Simulation summary

Task: estimate the r²SCAN+U result for orthorhombic Ca2Cr2O5 (space group Ima2).
Answer: volume per atom 12.2 Å^3/atom

Q: What does r²SCAN+U give for triclinic CrSiF6 (space group P-1)?
A: The volume per atom is 11.7 Å^3/atom.

Task: estimate the DFT-r2SCAN result for orthorhombic KPrF4 (space group Pnma).
Answer: volume per atom 15.4 Å^3/atom
When it is measured, the volume is 15.40 Å³/atom (293 K, diffraction).

Task: estimate the DFT-r2SCAN result for cubic La6Ni6P17 (space group I-43m).
Answer: volume per atom 18.3 Å^3/atom

Task: estimate the r²SCAN+rVV10 result for rhombohedral Zn2P2Se6 (space group R-3).
Answer: volume per atom 22.8 Å^3/atom

Q: What does DFT-r2SCAN give for orthorhombic Mg3CrN4 (space group Pmn2_1)?
A: The volume per atom is 12.0 Å^3/atom.

Q: What does r²SCAN+rVV10 give for monoclinic Ba2CaAl2P4 (space group C2/m)?
A: The volume per atom is 24.8 Å^3/atom.

Q: What does r²SCAN+rVV10 give for rhombohedral Ag3VSeS3 (space group R3m)?
A: The volume per atom is 26.4 Å^3/atom.

Task: estimate the DFT-r2SCAN result for α-ZnP2.
Answer: volume per atom 19.7 Å^3/atom
Experimentally, it has a volume of 19.82 Å³/atom (diffraction).

Q: What does DFT-r2SCAN give for GaCr5Se8 (space group F-43m)?
A: The volume per atom is 21.3 Å^3/atom.

Q: What does r²SCAN+rVV10 give for monoclinic SnTe2Se6 (space group C2/m)?
A: The volume per atom is 27.4 Å^3/atom.

Task: estimate the r²SCAN+rVV10 result for MoSeS (space group P-3m1).
Answer: volume per atom 19.3 Å^3/atom

Q: What does DFT-r2SCAN give for La2Al4O9 (space group Pbam)?
A: The volume per atom is 12.1 Å^3/atom.

Q: What does DFT-r2SCAN give for trigonal Cu2ScGaO4 (space group P-3m1)?
A: The volume per atom is 11.8 Å^3/atom.

Task: estimate the r²SCAN+rVV10 result for Na2SrMgBi2 (space group Pmc21).
Answer: volume per atom 30.7 Å^3/atom

Task: estimate the DFT-r2SCAN result for orthorhombic Sr2PdO3 (space group Immm).
Answer: volume per atom 15.1 Å^3/atom
Measurements on it find a volume of 15.05 Å³/atom (diffraction).

Task: estimate the r²SCAN+U result for CeVO3 (space group P21/c).
Answer: volume per atom 12.0 Å^3/atom
In the lab, CeVO3 (Pm-3m) shows a volume of 11.86 Å³/atom (diffraction).

Q: What does r²SCAN+U give for α-MnMoO4-type CrVO4?
A: The volume per atom is 11.8 Å^3/atom.
In the lab, it shows a volume of 11.66 Å³/atom (293 K, diffraction).

Q: What does DFT-r2SCAN give for LiGeNbO5 (space group Pnma)?
A: The volume per atom is 12.3 Å^3/atom.
Measurements on it find a volume of 12.18 Å³/atom (diffraction).

Task: estimate the DFT-r2SCAN result for LaMnOSe2 (space group C2/m).
Answer: volume per atom 19.6 Å^3/atom

Task: estimate the r²SCAN+rVV10 result for ZnCr2Te4 (space group Fd-3m).
Answer: volume per atom 26.1 Å^3/atom

Q: What does DFT-r2SCAN give for Ba2YBiO6 (space group Pn-3)?
A: The volume per atom is 15.9 Å^3/atom.
Measurements on Ba2YBiO6 (Fm-3m) find a volume of 15.73 Å³/atom (diffraction).

Task: estimate the DFT-r2SCAN result for orthorhombic PrRhC2 (space group Amm2).
Answer: volume per atom 14.7 Å^3/atom

Q: What does DFT-r2SCAN give for triclinic La3(BO3)S3 (space group P-1)?
A: The volume per atom is 19.2 Å^3/atom.